Formula, Symmetry, System, Functional, Remark, Calculated Eg [eV], experiment
LaMg2Zn2, C2/m, -, HSE06, doubtful: it relaxed to a cell whose proportions differ from the given one's by over 8%, 0.0, -
Au1 Ca2 Cu1 N1, P4/mmm, -, HSE06, -, 0.0, -
Al1 B1 N1 P1, Pmc21, +2% biaxial strain in the (001) plane, r²SCAN+rVV10, -, 0.9, -
At3 Ga2, I41/amd, -, HSE03, -, 0.0, -
YVB4, P6/mmm, -, HSE06, -, 0.0, -
ZnCdAt4, P2221, 2 + 2 superlattice, PBEsol, -, 1.5, -
As6 Mg4 Sb1 V1, Cm, on the lattice of Mg4VPAs6, revM11, doubtful, 5.3, -
Fe2 Ge2 La1, I4/mmm, -, HSEsol, -, 0.0, "band gap = 0 eV (a metal, no gap)"
Ag2 As1 Li1 Te4, I-4, -, HISS+SOC, -, 0.7, -
Ca1 Pb3 S5 Sn1, Imm2, -, r²SCAN+rVV10, -, 0.7, -
SrClI, P4/nmm, -, revM11, -, 9.7, -
L21 TiCu2Al, -, +0.8% biaxial strain in the (001) plane, PBEsol, -, 0.0, -
Au2 Rh1 Zn3, P4/mmm, -, HSE06, -, 0.0, -
WMoRhCu, Pmmm, on the lattice of WMoRhPt, WC, -, 0.0, -
FrLi3S2, P-3m1, -2% biaxial strain in the (10-10) plane, PBEsol, -, 2.4, -
F6 Li1 Mo1 Rb2, Fm-3m, -, HISS, -, 5.6, -